Computed values

Q: What does PBEsol give for ZnCdS2 (No. 115) ((001)-plane biaxial strain: +1.2%)?
A: The lowest ω_opt(Γ) (< 0 if imaginary) is 68.74 cm⁻¹.

Q: What does r²SCAN give for Zr3RuN4 (No. 139)?
A: The lowest ω_opt(Γ) (< 0 if imaginary) is -99.14 cm⁻¹.

Task: estimate the PBE result for zincblende CdSe (No. 216).
Answer: mean atomic volume 29.8 Å^3/atom
Experiment gives CdSe (P63mc) a volume of 28.05 Å³/atom (diffraction).

Task: estimate the PET-OMat-S (machine-learned potential) result for In2GaAsSb2 (I-4m2) (remark: without LO-TO splitting).
Answer: highest optical phonon frequency at Γ 200 cm⁻¹

Q: What does PBEsol give for MoWTaN3 (No. 156)?
A: The mass density is 13.63 g/cm³, the average nearest-neighbor distance is 2.174 Å, the cell length a is 2.878 Å, the length of lattice vector c is 8.542 Å and the mean distance between the nitrogen site and the 6 closest atoms is 2.188 Å.

Q: What does rev-vdW-DF2 give for graphite (C) (No. 194)?
A: The mean atomic volume is 8.7 Å^3/atom.
In experiments on it, the volume is 8.82 Å³/atom (diffraction).

Q: What does PBE give for NbHfN (No. 156)?
A: The electronic DOS in a window of about ±0.2 eV centered on the Fermi energy is 0.234 states/eV per atom and the average Fermi velocity is 3.633 10⁵ m/s.

Q: What does PBEsol give for α-Sn (uniaxial [111] strain of -1%) (remark: without LO-TO splitting)?
A: The highest optical phonon frequency at Γ is 184 cm⁻¹.
As measured, Sn (alpha (diamond cubic), Fd-3m) has a highest zone-centre phonon of 196.7 cm⁻¹ (film, 300 K, Raman mapping).